Crystal  Symmetry  System  Functional  Remark  Result  measured
Sr5Bi2Te2  R3  -  PBEsol with ACBN0's U's  -  ⟨U_p⟩ (ACBN0, most electronegative anion) 3.6 eV  -
PbMg4Zn14Sn3Te2O32  C2  -  HSE06  -  computed fundamental gap including spin–orbit effects 3.02 eV; crystal density 6.07 g cm⁻³; energy relative to competing phases 17 meV atom⁻¹  -
HfCoAs  Pnma  -  r2SCAN  -  net magnetic moment μ 0.00 μB per atom  -
SrCaPb2O6  R3  -  r2SCAN  -  shear elastic modulus 43 GPa; modulus of elasticity in tension 113 GPa  -
IrGeAs  Pmn2_1  -  r2SCAN  -  shear elastic modulus 112 GPa; modulus of elasticity in tension 275 GPa  -
copper metaphosphate (CuP2O6)  C2/c  -  r2SCAN+U+rVV10  -  B_0 47 GPa  -
ErNiSn  P6_3mc  compare: structure  RPBE  4f levels left out  GGA-RPBE atomic volume 21.08 Å³ per atom; formation energy computed using the RPBE functional -0.589 eV per atom  ErNiSn (Pnma): volume 19.88 Å³/atom (diffraction)
GeAs4Te7  P-3m1  -  r2SCAN+rVV10  -  shear elastic modulus 26 GPa; modulus of elasticity in tension 64 GPa  -
Pb2PtSn3O12 (110) surface  P2/c  -  r2SCAN+rVV10  -  surface energy σ 1.55 J m⁻²  -
Mg4InGa7Te16  P1  -  HSE06  -  computed minimum direct band gap 1.31 eV; computed fundamental gap including spin–orbit effects 1.10 eV  -
Ti4VC4N (310) surface  I4/m  -  r2SCAN  -  surface energy σ 1.55 J m⁻²  -
In2GaAs3  Cmc2_1  -  HSE06  -  computed minimum direct band gap 0.74 eV; computed fundamental gap including spin–orbit effects 0.62 eV  -
Y2Bi4O8Te (010) surface  Cmmm  -  r2SCAN+rVV10  -  surface energy σ 0.43 J m⁻²  -
MgSc2O4  Fd-3m  -  PBEsol  -  net magnetic moment μ 0.00 μB per atom  -
In4Se3S3  I-4m2  interstitial Ag  r2SCAN+rVV10  -  relaxation volume of one Ag interstitial 3.5 Å3; change in the cell's net magnetic moment due to a single silver interstitial 0.00 μB  -
YMn3O5  P6_3/mmc  -  r2SCAN  -  shear elastic modulus 46 GPa; modulus of elasticity in tension 125 GPa  -